First-principles data

SrNiTeO$_{6}$ [P312], (0001) in-plane biaxial strain of +1.2% | DFT (PBEsol) | atomic volume 13.3 Å^3/atom
TiGaAl [P-6m2] | MS1 | atomic volume 15.8 Å^3/atom
Sb (antimony) [C2/m] | optB88-vdW | atomic volume 34.2 Å^3/atom; vs observed: Sb (R-3m): volume = 30.20 Å³/atom (diffraction)
kesterite-type copper zinc germanium sulfide, (100) in-plane biaxial strain of +1% | DFT (PBEsol) | atomic volume 18.3 Å^3/atom
La$_{4}$RuZn [Cmmm] | DFT (PBEsol) | atomic volume 33.5 Å^3/atom
MgCdSn$_{2}$Sb$_{4}$ [I-4] | rev-vdW-DF2 | atomic volume 36.3 Å^3/atom
ScInN$_{2}$ [P4/nmm] | DFT (PBEsol) | atomic volume 11.9 Å^3/atom
In3AlP3Bi [Cm] | HISS | atomic volume 26.3 Å^3/atom
MgCd$_{4}$Se$_{2}$Te$_{3}$ [R3m], under 2 GPa pressure | DFT (PBEsol) | atomic volume 30.2 Å^3/atom
W3MoSi2C6 [P3m1] | DFT (r2SCAN) | atomic volume 11.9 Å^3/atom
SrYSn$_{4}$ [I-4m2] | SevenNet-0 (machine-learned potential) (remark: doubtful: it relaxed to a cell whose proportions differ from the given one's by over 8%) | atomic volume 31.2 Å^3/atom
InGa$_{3}$As$_{2}$Bi$_{2}$ [Amm2] | DFT (r2SCAN) | atomic volume 28.7 Å^3/atom
Hf2Ge [I4/mcm] | DFT (PBEsol) | atomic volume 18.8 Å^3/atom
TaNb [Cmmm] | DFT (LDA) | atomic volume 17.1 Å^3/atom
KCl (potassium chloride) [P6$_{3}$/mmc] | hybrid DFT (HSE06) | atomic volume 39.3 Å^3/atom; vs observed: KCl (Fm-3m): volume = 30.94 Å³/atom (diffraction)
CaSc$_{2}$Ni$_{3}$ [P4/mmm] | TM | atomic volume 16.7 Å^3/atom
Ti$_{2}$MoAl$_{3}$ [Cmmm] | DFT (LDA) | atomic volume 15.0 Å^3/atom
TaTiCN [P-6m2] | SevenNet-0 (machine-learned potential) | atomic volume 10.8 Å^3/atom
ZnAg [R-3m] | DFT (PBEsol) | atomic volume 15.4 Å^3/atom; vs observed: ZnAg (Pm-3m): volume = 15.72 Å³/atom (diffraction)
In$_{2}$SnS [I-42d], (001) in-plane biaxial strain of -0.75% | PET-OMat-S (machine-learned potential) | atomic volume 32.1 Å^3/atom
cubic indium nitride, under 7.5 GPa pressure | PET-OMat-S (machine-learned potential) | atomic volume 15.2 Å^3/atom; vs observed: InN (P63mc) at ambient pressure: volume = 15.39 Å³/atom (diffraction)
MgSeO$_{4}$ (magnesium selenate) [I-4] | MS0 | atomic volume 18.6 Å^3/atom
InGaSSe [R3m] | r2SCAN+D3(BJ) | atomic volume 25.3 Å^3/atom
Zr$_{3}$Sn$_{2}$S$_{5}$Se$_{5}$ [P3m1] | HSE06+D3(BJ) | atomic volume 22.8 Å^3/atom